[PBE+D3(BJ)] cubic diamond (carbon), (111) face, 10.3 Å film, hydrogen-capped: valence band maximum below the vacuum level = 3.61 eV
[DFT (r2SCAN)] wolframite indium tantalate [P2/c]: cell parameter a = 4.842 Å, unit-cell parameter b = 5.799 Å, c = 5.168 Å, density = 8.235 g cm⁻³, mean distance to the closest neighbouring atom = 1.962 Å, conventional unit cell angle β = 91.32 degrees [measured: a = 4.832 Å (powder XRD, on the paper's own axes)]
[DFT (r2SCAN)] NaNCO [R3m]: calculated energy band gap = 5.00 eV
[DFT (r2SCAN)] InSc3YN5(110) slab [I4mm], 6.9 Å film: EA = 2.37 eV
[DFT-PBEsol] Al5P3As2 [R3m]: calculated Eg (direct) = 2.126 eV
[PBE+U] TiSiO4 (titanium orthosilicate) [Cmmm], (010) face, 12.5 Å film (remark: doubtful: it includes the strain energy of another functional's geometry): surface energy γ = 1.07 J m-2
[optB88-vdW] cubic aluminum phosphide: volume per atom = 21.2 A^3/atom
[DFT-PBE] In4AlP3Sb2 [R3m], (010) surface, 4.3 Å film (remark: doubtful: it includes the strain energy of another functional's geometry): surface energy γ = 0.40 J m-2
[PBE+D3(BJ)] W2NbS3Se3 [Cm]: volume per atom = 18.9 A^3/atom
[HSE06+D3(BJ)] ZrTiO4 (zirconium titanate) [Pmn2_1]: calculated Eg (direct) = 5.065 eV [measured: ZrTiO4 (alloy, Pbcn): band gap = 3.65 eV (diffuse reflectance at room temperature)]
[PBEsol+D3(BJ)] chalcopyrite MgSiAs2 [I-42d], (110) surface, 8.4 Å film: EA = 4.31 eV
[DFT-PBEsol] FeMnB2(010) slab [Pmc2_1], 8.1 Å film: WF = 4.91 eV